Calculated properties

Task: estimate the PBEsol result for Mg2SiGeN4 (Pc) (biaxially strained by +1.5% in the (010) plane, cell otherwise fixed).
Answer: mean nearest-neighbour (NN) spacing 1.860 Å, d_min(Mg–first shell) 2.093 Å and maximum distance from Mg to its first-shell neighbors 2.145 Å

As measured, unstrained Sb (A7 (Sb-I), R-3m) has a highest zone-centre phonon of 149.8 cm⁻¹ (300 K, Raman spectroscopy).
Task: estimate the PBEsol result for rhombohedral Sb (R-3m) (+2.25% biaxial strain in the (0001) plane) (remark: without LO-TO splitting).
Answer: maximum zone-center phonon frequency (no LO-TO splitting) 129 cm⁻¹

Q: What does GFN1-xTB (tight binding) give for zinc blende SiGe?
A: The Hill shear modulus is 39.00 GPa, the VRH Young's modulus is 99.98 GPa, the elastic stiffness constant C11 is 114.2 GPa, the elastic stiffness constant C12 is 57.36 GPa and the elastic stiffness constant C44 is 48.20 GPa.

Q: What does r2SCAN give for the magnesium zinc oxide MgZnO2 (Pmc2_1) (+3% [100] uniaxial strain, lateral dimensions fixed)?
A: The E_strain is 6.717 meV per atom and the uniaxial stress (+ tensile, − compressive) is 5.983 GPa.

Q: What does PBEsol give for Sc2InAlO6 (Cm) (on the lattice of Sc2GaAlO6) (remark: doubtful)?
A: The directionally averaged hole effective mass (harmonic mean) is 3.528 m0.

Q: What does LDA give for GaAl3Sb4 (Cc)?
A: The electron effective mass m* is 0.07 m0.

Q: What does PBEsol give for the indium gallium aluminum phosphide In4GaAlP6 (Cm) (uniaxially strained by +3% along [100])?
A: The directionally averaged hole effective mass (harmonic mean) is 0.161 m0, the E_strain is 4.603 meV per atom and the uniaxial stress (+ tensile, − compressive) is 2.228 GPa.

Task: estimate the LDA result for intermetallic CoFe2Ni (P4mm).
Answer: density of states N(E) averaged over approximately EF ± 0.2 eV 1.080 states/eV per atom, mean Fermi speed 2.605 10⁵ m/s, DOS spin polarization near EF -57.37 % and highest spin moment of any atom 2.480 Bohr magnetons